RbAg2AsS4 (space group I222) by r²SCANh -> average volume per atom 25 Å^3/atom
CuPt-ordered In0.5Ga0.5As (space group R3m, no. 160) by HSEsol -> average volume per atom 25 Å^3/atom
SmNiTl (space group P-62m) by GGA-PBEsol -> average volume per atom 21 Å^3/atom
Ba8Ti3Nb4O24 (space group P3m1, no. 156) by r²SCAN -> average volume per atom 14 Å^3/atom
TiTeSe (space group C2/m, no. 12) by r²SCAN+D4 -> average volume per atom 25 Å^3/atom
Ho2Fe17C3 (space group R-3m, no. 166) by r²SCAN -> average volume per atom 12 Å^3/atom
Hf3TlC (space group Pm-3m, no. 221) by r²SCAN+rVV10 -> average volume per atom 18 Å^3/atom
ZnPdF6 (space group R-3, no. 148) by r²SCAN -> average volume per atom 12 Å^3/atom [observed: volume 12.10 Å³/atom (diffraction)]